Simulation summary

Formula & Symmetry & System & Functional & Remark & Result & measured \\
\hline
HfZrCo$_2$Zn & C2, #5 & - & PBEsol & - & average DOS within approximately ±0.4 eV of the Fermi level 0.869 states/eV per atom & - \\
TaVCo6 & Cmmm & - & SevenNet-0 (machine-learned potential) & - & mean atomic volume 11.5 Å3/atom & - \\
Sr$_2$Y$_2$AgAuSe$_2$Te$_4$ & Amm2, #38 & - & PBEsol & - & formation energy per atom -1.31 eV per atom & - \\
Mg$_4$SnSe$_2$Te$_3$ & R3m, #160 & +1% biaxial strain in the (0001) plane & HISS+SOC & - & computed bandgap energy 0.46 eV & - \\
ordered Rb$_{0.25}$K$_{0.5}$Na$_{0.25}$Br & P2/m, #10 & on the lattice of RbK2NaI4 & GW (G0W0@r2SCAN) & - & computed bandgap energy 6.72 eV & - \\
ordered KCuSe$_{0.5}$Te$_{0.5}$ & P-6m2, #187 & - & HSE06 & - & calculated density 4.202 g/cm^3; average nearest-neighbor distance ⟨d$_{NN}$⟩ 2.830 Å; lattice parameter along the a axis 4.356 Å; lattice parameter c 9.904 Å; average K-site bond length (12 nearest neighbors) 3.530 Å & - \\
Nb3Ir & Pm-3n & +1% biaxial strain in the (001) plane & AM05 & - & average DOS within approximately ±0.2 eV of the Fermi level 0.673 states/eV per atom; energy relative to the unstrained structure 5.240 meV/atom; average in-plane normal stress (+ tensile, − compressive) 5.025 GPa & - \\
CaMnCr$_4$Se$_8$ & F-43m, #216 & - & LDA & - & net magnetization 1.21 μB/atom & - \\
ordered Ba$_{0.25}$Ca$_{0.75}$Ge$_2$ & R32, #155 & - & PET-MAD-S 1.6 (machine-learned potential) & - & compression modulus 52 GPa & - \\
WTiSiGe$_3$ & Cm, #8 & - & HSE06 & doubtful: it includes the strain energy of another functional's geometry & formation energy per atom -0.18 eV per atom & - \\
Al5As2Sb3 & R-3m & - & PBEsol & - & softest optical mode frequency at q = 0 (negative if unstable) 48.13 1/cm & - \\
Ga2SeTe2 & Imm2 & - & PBEsol & - & VRH shear modulus G 17.64 GPa; Young's modulus E in the Hill approximation 43.50 GPa; Poisson's ratio (Hill) 0.233; aggregate compressional wave velocity V$_P$ 3.050 km s⁻¹; isotropic aggregate V$_S$ 1.799 km s⁻¹ & - \\
Ag3PdAl3 & I4mm & - & PBEsol & doubtful: the cell and its end members may not have kept one structure & mixing energy relative to Ag$_4$Al$_3$ and Pd$_4$Al$_3$ in the Immm structure -34.36 meV/atom & - \\
ordered Mg$_{0.4}$Cd$_{0.6}$Te & I-4m2, #119 & - & OFR2 & - & computed bandgap energy 1.59 eV & Mg0.4Cd0.6Te (alloy, F-43m): band gap = 2.35 eV (film, 5 K) \\
In$_3$Al$_2$GaSb$_6$ & P31m, #157 & - & vdW-DF-cx & doubtful: the gap is so narrow that the bands may be crossed or inverted & computed smallest valence-to-conduction band gap at the same k-point 0.042 eV & - \\
Co$_2$NiCu$_3$Sn$_6$ & R-3, #148 & - & PBEsol & - & average DOS within approximately ±0.4 eV of the Fermi level 0.562 states/eV per atom; VRH shear modulus G 49.10 GPa; Young's modulus E in the Hill approximation 128.8 GPa; maximum zone-centre phonon frequency ω$_{max}$ of the modelled cell 252.8 1/cm; mixing energy relative to NiCuSn$_2$ and CoCuSn$_2$ in the P-3m1 structure -0.362 meV/atom; Poisson's ratio (Hill) 0.311 & - \\